Simulation summary

We ran r2SCAN meta-GGA on Cu3Ag2Ir (No. 10) and found that its volume is 13.8 Å³ per atom. When HgBeGeSe4 (No. 82) is calculated with HISS, the elastic Debye temperature is 244.4 K. We ran TM on IrBa2O4 (No. 139) and found that its density of states within about 0.2 eV of the Fermi level is 0.541 states/eV per atom. We ran DFT-LDA on AgSc5S8 (No. 216) and found that its calculated smallest direct gap is 1.198 eV. We ran SOGGA11 on Zn5S3Te2 (C2) and found that its hole mass (harmonic mean over directions) is 0.354 m_e. When tetragonal CdCu2GeSe4 (-3.6% (001) biaxial strain, out-of-plane dimension fixed) is calculated with r2SCAN meta-GGA (remark: without LO-TO splitting), the highest zone-center phonon frequency is 294 cm⁻¹. When unstrained CdCu2GeSe4 (Pmn21) is measured, the highest zone-centre phonon is 277 cm⁻¹ (powder, 295 K, micro-Raman). When A7 Sb (+1.12% shear, axes [1-100] and [0001]) is calculated with DFT-LDA, the lowest optical phonon at the zone centre (negative if imaginary) is 99.36 cm⁻¹. When GdCoSi3 (Fmm2) is calculated with PBEsol+U, the net magnetic moment is 1.40 μB per atom. When WZrS3Se (No. 156) is calculated with r2SCAN+rVV10, the formation energy is -1.12 eV per atom. When La3Y3Bi3Te2Se (Cm) (at 1 GPa) is calculated with r2SCAN meta-GGA, the longest distance from Te to its first shell of neighbours is 3.246 Å and the change in volume is -1.619 %. When LaSeCl (No. 216) is calculated with AM05, the median energy of the optical transitions is 5.564 eV. When CsBiS2 (R-3m) is calculated with HSE06 hybrid DFT, the formation energy is -0.78 eV per atom. We ran MS-PBEl on Sc2SnN (R-3m) and found that its volume is 17.2 Å³ per atom. We ran HSE12+SOC on TiGe (No. 123) and found that its calculated band gap is 0.00 eV. We ran r2SCAN meta-GGA on Cr3Rb3Se5S (No. 8) and found that its volume is 24.3 Å³ per atom. We ran r2SCAN meta-GGA on AlB5P5As (No. 6) (-1% uniaxial deformation along [010]) and found that its lowest optical phonon at the zone centre (negative if imaginary) is 68.07 cm⁻¹. We ran DD-RSH-CAM on rutile SnO2 (P42/mnm) and found that its calculated band gap is 4.28 eV. Measurements on it find a band gap of 3.54 eV (rutile, 298 K, direct). When InCu2Mg3 (No. 123) ((001) biaxial strain, ε = +1.5%) is calculated with PET-MAD-S 1.6 (machine-learned potential) (remark: without LO-TO splitting), the highest zone-center phonon frequency is 288 cm⁻¹. We ran HISS+SOC on V2CP MAX phase and found that its volume is 10.5 Å³ per atom. We ran DD-r2SCANH on Sc4Si3GeO14 (No. 6) and found that its calculated band gap is 7.87 eV. We ran GGA-PBEsol on AlGaIn6P8 (No. 160) and found that its mean electron effective mass is 0.09 electron masses. When GaInRbCsO4 (No. 82) is calculated with AM05, the mean electronic relative permittivity is 3.546, the long-wavelength refractive index (mean over directions) is 1.883 and the birefringence (extraordinary less ordinary index) is -0.028. When SiTe (No. 36) ((010) biaxial strain, ε = -2%) is calculated with rev-vdW-DF2, the lowest optical phonon at the zone centre (negative if imaginary) is 58.55 cm⁻¹. When 3R-MoS2 (R3m) is calculated with HSE06+D3(BJ), the calculated band gap is 1.28 eV. When Rb2ZnGeSe4 (I-42m) is calculated with HSE06 hybrid DFT, the volume is 29.1 Å³ per atom. When TiPd2In (Fm-3m) is calculated with HISS, the volume is 16.2 Å³ per atom. When Nb2SrBaO6 (No. 225) (under 2.5 GPa) is calculated with GGA-PBEsol, the lowest optical phonon at the zone centre (negative if imaginary) is 72.38 cm⁻¹. When ZnCdMgS3 (No. 8) is calculated with r2SCAN+D3(BJ)-ATM, the static dielectric constant is 7.8. When AlAg3La2 (No. 8) is calculated with HSE06 hybrid DFT, the formation energy is -0.36 eV per atom. We ran PET-OMat-S (machine-learned potential) on GaRhRuZr (No. 216) and found that its lowest optical phonon at the zone centre (negative if imaginary) is 172.5 cm⁻¹. We ran r2SCAN meta-GGA on GaSc3N4 (No. 47) and found that its lattice constant a is 3.145 Å, its lattice constant b is 4.485 Å, its lattice constant c is 6.245 Å, its density is 4.912 g/cm³, its mean distance to the nearest neighbour is 2.201 Å and its shortest distance from Sc to its first shell of neighbours is 2.194 Å. When KAgBr2 (P4/nmm) is calculated with r2SCAN meta-GGA, the formation energy is -1.25 eV per atom.